First-principles data

Task: estimate the PBEsol result for the (10-10) RuAl₂ surface (P-3m1) (4.9 Å thick film).
Answer: calculated VBM–CBM gap 0.0 eV
Experimentally, bulk RuAl2 (Fddd) has a band gap of 0.3 eV (polycrystal, 95% dense, Arrhenius fit of resistivity above 500 K).

Task: estimate the HSE06 result for cubic SrZrO3 (Pm-3m).
Answer: calculated VBM–CBM gap 4.8 eV

Task: estimate the HSE06@PBE result for the (0001) hexagonal lanthanum chloride surface (8.7 Å thick film).
Answer: calculated VBM–CBM gap 6.5 eV
When bulk LaCl3 (P63/m) is measured, the optical gap is 6.53 eV (10 K, luminescence excitation spectrum).

Task: estimate the PBE result for the (111) surface of Li2O (Fm-3m) (8.0 Å film).
Answer: calculated VBM–CBM gap 2.9 eV
In the lab, bulk Li2O (Fm-3m) shows a band gap of 8.0 eV.

Q: What does SCAN give for the (11-20) InAlSbBi surface (R3m) (4.6 Å thick film)?
A: The calculated VBM–CBM gap is 1.1 eV.

Q: What does HSE06@PBE give for the (100) HfSnO₄ surface (P-42₁m) (9.7 Å thick film)?
A: The calculated VBM–CBM gap is 4.0 eV.

Task: estimate the PBE result for hafnium germanate (I4₁/a).
Answer: calculated VBM–CBM gap 4.1 eV

Q: What does LDA give for InGaP₂ (Pmn2₁)?
A: The calculated VBM–CBM gap is 0.8 eV.
As measured, Ga0.5In0.5P (alloy, F-43m) has a band gap of 1.9 eV (298 K, direct, random alloy (disordered Ga/In)).

Q: What does PBEsol give for the (110) bct indium surface (21.9 Å thick film)?
A: The calculated VBM–CBM gap is 0.0 eV.
When bulk In (I4/mmm) is measured, the band gap is 0 eV (a metal, no gap).

Q: What does PBEsol give for the (11-20) Cd₂PCl surface (P3m1) (4.3 Å thick film)?
A: The calculated VBM–CBM gap is 1.9 eV.

Task: estimate the HSE06 result for GeSiO₄ (P321).
Answer: calculated VBM–CBM gap 5.9 eV

Q: What does HSE06@PBE give for the (010) surface of MgPbS2 (Pmmn) (11.4 Å film)?
A: The calculated VBM–CBM gap is 2.2 eV.

Q: What does PBE0@PBE give for YAlTaNbO₈ (P2)?
A: The calculated VBM–CBM gap is 6.0 eV.

Task: estimate the HSE06 result for the (110) surface of β-Zn2V2O7 (C2/m) (5.0 Å film).
Answer: calculated VBM–CBM gap 4.0 eV

Q: What does LDA give for the (010) TiMoAl₆ surface (C2/m) (3.8 Å thick film)?
A: The calculated VBM–CBM gap is 0.0 eV.

Q: What does PBE0@PBE give for the (100) α-cristobalite silica surface (P4₁2₁2) (12.7 Å thick film)?
A: The calculated VBM–CBM gap is 5.0 eV.
In the lab, bulk SiO2 (amorphous, fused silica) shows a band gap of 9.0 eV (298 K).